Zn2Mg2SeS3 (C2, monoclinic) / DFT (r2SCAN) / cell volume per atom: 21.9 A^3/atom
Au2PdBa (R-3m, rhombohedral) / DFT (r2SCAN) / cell volume per atom: 25.6 A^3/atom
CdCN2 (R-3m, rhombohedral) / DFT (r2SCAN) / cell volume per atom: 13.3 A^3/atom [lab value: volume 13.10 Å³/atom (diffraction)]
PF5 (P63/mmc) / PET-MAD-S 1.6+D3(BJ) (machine-learned potential) / cell volume per atom: 12.6 A^3/atom
AlIn3NP3 (Cm) / GFN1-xTB (tight binding) / cell volume per atom: 22.5 A^3/atom
ZnBaGeSi2 (I-4m2, tetragonal) / DFT (r2SCAN) / cell volume per atom: 21.3 A^3/atom
ZrScS (P4/nmm, tetragonal) / hybrid DFT (HSE06) / cell volume per atom: 20.0 A^3/atom
CuSrO6I (P312, trigonal), -0.75% uniaxial strain along [1-100] / AM05 / cell volume per atom: 14.0 A^3/atom
Hg4ZnCdSe4Te2 (Cm, monoclinic), at 4 GPa / DFT (r2SCAN) / cell volume per atom: 28.1 A^3/atom
Au2CuIn (I4/mmm) / PET-OMat-S (machine-learned potential) / cell volume per atom: 17.4 A^3/atom
CrB3 (R-3m, rhombohedral) / DFT (PBEsol) / cell volume per atom: 7.8 A^3/atom
CdI2-type NiO2 / rVV10 (remark: doubtful: it relaxed to a cell whose proportions differ from the given one's by over 8%) / cell volume per atom: 10.0 A^3/atom
Nb2HfCN2 (Immm, orthorhombic) / optB88-vdW / cell volume per atom: 11.5 A^3/atom
BaFrF3 (R3c, rhombohedral) / optB86b-vdW / cell volume per atom: 25.0 A^3/atom
GaHf2N (R3m, rhombohedral), at 5 GPa / DFT (r2SCAN) / cell volume per atom: 15.0 A^3/atom
Sn2Cs2Br5I (Amm2, orthorhombic) / SevenNet-l3i5 (machine-learned potential) / cell volume per atom: 42.0 A^3/atom
In2SrI4 (C2/m, monoclinic), -2.4% biaxial strain in the (010) plane / r2SCAN+rVV10 / cell volume per atom: 40.6 A^3/atom
NiTaO4 (I-4m2) / vdW-DF-cx / cell volume per atom: 11.5 A^3/atom
VSiC2 (R3m, rhombohedral) / DFT (r2SCAN) / cell volume per atom: 10.9 A^3/atom
RbIO3 (Pmn21, orthorhombic) / DFT (r2SCAN) / cell volume per atom: 18.7 A^3/atom [lab value: RbIO3 (Pm-3m): volume 18.47 Å³/atom (diffraction)]
1T-TaS2 (P-3m1), +1.2% biaxial strain in the (0001) plane / rVV10 / cell volume per atom: 20.3 A^3/atom [lab value: unstrained TaS2 (Fmm2): volume 35.06 Å³/atom (diffraction)]
AlSr2O4 (I4/mmm, tetragonal) / DFT (r2SCAN) / cell volume per atom: 12.8 A^3/atom
GaIr2Ca2Si (P4mm, tetragonal) / OFR2 / cell volume per atom: 20.0 A^3/atom
Cs2LiTlCl6 (Fm-3m), +0.5% biaxial strain in the (001) plane / DFT (r2SCAN) / cell volume per atom: 28.6 A^3/atom